Calculated properties

According to PBE+D3, Nd3Te4 (space group I-43d) has a volume of 30 Å³ per atom. In the lab, it shows a volume of 29.95 Å³/atom (diffraction).
At the PBE0 level, AlTa2C MAX phase (space group P63/mmc) shows a volume of 14 Å³ per atom.
According to r2SCANh, triclinic cupric tungstate has a volume of 11 Å³ per atom. In the lab, it shows a volume of 11.02 Å³/atom (diffraction).
According to rVV10, 3R-silver indium oxide has a volume of 15 Å³ per atom. As measured, it has a volume of 14.63 Å³/atom (diffraction).
According to r2SCAN+rVV10, CsSmGeSe4 (space group P212121) has a volume of 31 Å³ per atom. In the lab, it shows a volume of 31.04 Å³/atom (298 K, diffraction).
According to BEEF-vdW, Ruddlesden-Popper Sr2TiO4 (space group I4/mmm) has a volume of 14 Å³ per atom. As measured, it has a volume of 13.58 Å³/atom (diffraction).
At the MS2 level, cubic perovskite barium iridium trioxide shows a volume of 13 Å³ per atom. As measured, it has a volume of 13.79 Å³/atom (diffraction).
At the PBE0 level, Cr3Si (space group Pm-3n) shows a volume of 15 Å³ per atom. When it is measured, the volume is 11.81 Å³/atom (diffraction).
According to rev-vdW-DF2, hcp Gd (space group P63/mmc) has a volume of 32 Å³ per atom. Experimentally, it has a volume of 33.10 Å³/atom (diffraction).
According to vdW-DF2, ZrCuCsS3 (space group Cmcm) has a volume of 26 Å³ per atom.
At the DFT-PBEsol level, galenobismutite (Bi2PbS4) shows a volume of 24 Å³ per atom. In the lab, Bi2PbS4 (Pnma) shows a volume of 24.86 Å³/atom (diffraction).
According to PBE0, spinel tritin tetranitride has a volume of 13 Å³ per atom.
At the rVV10 level, rhombohedral caesium germanium bromide shows a volume of 35 Å³ per atom.
At the PET-OMat (a learned potential that was trained on PBE), at its own relaxed structure and not DFT's level, D022 Ni3V shows a volume of 11 Å³ per atom. When Ni3V (I4/mmm) is measured, the volume is 11.31 Å³/atom (diffraction).
According to MS2, marcasite-type RuSb2 (space group Pnnm) has a volume of 21 Å³ per atom. Experiment gives it a volume of 21.05 Å³/atom (diffraction).
According to DFT-r2SCAN, GaPd2 (space group Pnma) has a volume of 15 Å³ per atom. As measured, GaPd2 (Pnma) has a volume of 14.43 Å³/atom (295 K, diffraction).
At the rev-vdW-DF2 level, A7 elemental antimony shows a volume of 31 Å³ per atom. Experimentally, it has a volume of 29.99 Å³/atom (78 K, diffraction).
At the PET-MAD (a learned potential that was trained on r2SCAN), at its own relaxed structure and not DFT's level, Cu2La (space group P6/mmm) shows a volume of 20 Å³ per atom. In experiments on Cu2La (P6/mmm), the volume is 20.76 Å³/atom (diffraction).
According to DFT-PBE, MoSi2-type Al2Os has a volume of 14 Å³ per atom.
According to DFT-r2SCAN, α-beryllium dihydride has a volume of 8 Å³ per atom. In experiments on it, the volume is 8.09 Å³/atom (diffraction).
At the SCAN level, bismuth tetrathiophosphate (space group Ibca) shows a volume of 25 Å³ per atom. Experimentally, BiPS4 (Ibca) has a volume of 24.13 Å³/atom (diffraction).
At the DFT-PBE level, antifluorite Rb2S (space group Fm-3m) shows a volume of 40 Å³ per atom. In experiments on it, the volume is 37.31 Å³/atom (diffraction).
According to BEEF-vdW, orthorhombic dibarium silicate (space group Pnma) has a volume of 17 Å³ per atom. In experiments on Ba2SiO4 (Pnma), the volume is 15.84 Å³/atom (diffraction).
At the LAK level, Heusler GaVNi2 shows a volume of 12 Å³ per atom. When it is measured, the volume is 12.23 Å³/atom (diffraction).
At the r2SCANh level, Na3Si17 (space group Fd-3m) shows a volume of 20 Å³ per atom.
At the vdW-DF3-opt2 level, YCsTe3O8 (space group R-3) shows a volume of 17 Å³ per atom. As measured, it has a volume of 17.48 Å³/atom (298 K, diffraction).
According to revPBE+D3, L21 AlZrNi2 has a volume of 14 Å³ per atom.
At the B3LYP level, ordered In0.5Al0.5P (space group I-42d) shows a volume of 24 Å³ per atom.
At the rVV10 level, corundum-type vanadium trioxide (space group R-3c) shows a volume of 10 Å³ per atom. Experimentally, it has a volume of 9.88 Å³/atom (diffraction).
At the rVV10 level, Mn4Be3Si3O12S (space group P-43n) shows a volume of 12 Å³ per atom. Measurements on Mn4Be3Si3O12S (P-43n) find a volume of 12.14 Å³/atom (diffraction).
According to r2SCAN+rVV10, at 300 K with vibrations, zinc-blende GaSb (space group F-43m) has a volume of 29 Å³ per atom.
According to r2SCAN0, dicalcium cuprate (space group Immm) has a volume of 12 Å³ per atom. Experiment gives it a volume of 12.56 Å³/atom (diffraction).